Simulation summary

With DD-RSH-CAM, we obtain for BaSrCa2P2O (I4mm) a calculated smallest valence-to-conduction band gap at the same k-point of 1.623 eV.
Calculations on Nb3GeO6 (P6_322) with MACE-MPA-0 (machine-learned potential) yield a lowest q = 0 optical phonon frequency ν_opt (minus sign if imaginary) of 13.59 1/cm.
Calculations on TaMnGaC (P-6m2) with TASK yield a density of states within about 0.2 eV of the Fermi energy of 0.458 states/eV per atom, a spin polarization ratio near the Fermi energy of 6.48 % and a largest on-site spin moment of 2.879 μ_B.
With SG4, we obtain for TaNbI6Br2 (C2) (remark: doubtful: the gap is so narrow that the bands may be inverted) a directionally averaged hole effective mass (harmonic mean) of 0.758 m0.
Calculations on Ti2GaC (R3m) with RPA@r²SCAN yield a ΔH_f of -0.76 eV/atom.
Calculations on Li7TaO6 (R3) (+0.5% (10-10) biaxial strain) with DD-r²SCANH yield a calculated smallest valence-to-conduction band gap at the same k-point of 7.795 eV.
With r2SCAN, we obtain for V7Ge (Pm-3) a cell volume per atom of 13.3 Å³/atom.
With SCAN, we obtain for SiGe (Cm) (on the lattice of SiSn) (remark: doubtful: the gap is so narrow that the bands may be crossed or inverted) a calculated band gap of 0.08 eV. Measurements on Si0.5Ge0.5 (alloy, amorphous) find an optical gap of 1.43 eV (film, hydrogenated a-Si,Ge:H, about 50 at.% Ge, magnetron sputtered, Tauc plot).
With PBEsol, we obtain for Mn3Au11 (C2/m) a ΔH_f of -0.06 eV/atom.
Calculations on Zn3Ga2Se6 (R3) (+2% (10-10) biaxial strain) with r2SCAN yield a c of 19.74 Å, a volumetric mass density of 4.968 g cm⁻³, a nearest-neighbor distance averaged over all atoms of 2.419 Å, a shortest Ga nearest-neighbour distance of 2.426 Å, a longest Ga–neighbour distance in the first coordination sphere of 2.471 Å and a lattice strain perpendicular to the (10-10) planes of -1.241 %.
Calculations on Ag5Zn4Al (P4/mmm) with HSE06 yield a density of states within about 0.2 eV of the Fermi energy of 0.209 states/eV per atom.
With PBEsol, we obtain for Hf3TiC2S2 (P-3m1) (P-3m1 ordering, 20% unlike pairs) a cell volume per atom of 14.0 Å³/atom.
Calculations on VAu6Zn (P4/mmm) with MACE-MPA-0 (machine-learned potential) yield a G_H of 24.37 GPa, a Young's modulus E in the Hill approximation of 68.43 GPa, a max. Γ phonon freq. (computed cell) of 146.6 1/cm, a VRH Poisson's ratio of 0.404, a polycrystalline longitudinal sound velocity of 3.119 km/s and a polycrystalline transverse sound velocity of 1.250 km/s.
Calculations on MgSb4O8 (P-1) with PBEsol yield a cell volume per atom of 14.2 Å³/atom.
Calculations on Hf2TaTiCr8 (P-4m2) with MACE-MPA-0 (machine-learned potential) yield a G_H of 60.80 GPa, a Young's modulus E in the Hill approximation of 164.8 GPa, an elastic stiffness constant C11 of 280.9 GPa, an elastic stiffness constant C12 of 130.0 GPa, an elastic stiffness constant C13 of 160.6 GPa and an elastic stiffness constant C33 of 248.2 GPa.
Calculations on CaBSbO5 (P3_121) with LAK (remark: doubtful: it includes the strain energy of another functional's geometry) yield a ΔH_f of -2.31 eV/atom.
Calculations on GaSeF (C2/m) with DSH yield a calculated band gap of 3.89 eV.
With HSE06+D3, we obtain for Sb4O2S2TeSe (P-1) (P-1 ordering, 100% unlike pairs) (remark: doubtful: the cells may differ in a second way, such as a distortion that only some of them made, so their differences needn't come from the stated change) a ΔE vs. Cm order of 1.543 meV/atom.
Calculations on SrSc2S4 (I422) with HSE06 yield a ΔH_f of -1.94 eV/atom.
With LDA, we obtain for UFe4Al8 (I4/mmm) a density of states within about 0.4 eV of the Fermi energy of 1.037 states/eV per atom, a spin polarization ratio near the Fermi energy of 20.18 % and a largest on-site spin moment of 1.113 μ_B. In the lab, it shows an ordered moment of 1.08 μB (single crystal, for Fe, 4.2 K, single-crystal neutron diffraction).
Calculations on CS2 (P4_2/mnm) with r²SCAN+D3(BJ) (remark: doubtful) yield a conduction-band effective mass of 1.52 m0.
With r2SCAN, we obtain for NbW2 (Fd-3m) a density of states within about 0.2 eV of the Fermi energy of 1.001 states/eV per atom, a G_H of 83.73 GPa, a Young's modulus E in the Hill approximation of 226.6 GPa, an elastic stiffness constant C11 of 340.9 GPa, an elastic stiffness constant C12 of 216.2 GPa and an elastic stiffness constant C44 of 102.0 GPa.
With PET-OMAD-S (machine-learned potential), we obtain for cubic CdSe (F-43m) a cell volume per atom of 28.1 Å³/atom. When CdSe (P63mc) is measured, the volume is 28.05 Å³/atom (diffraction).
With HSE06, we obtain for Hf4BO3 (Pm-3m) (remark: doubtful: it includes the strain energy of another functional's geometry) a ΔH_f of -1.93 eV/atom.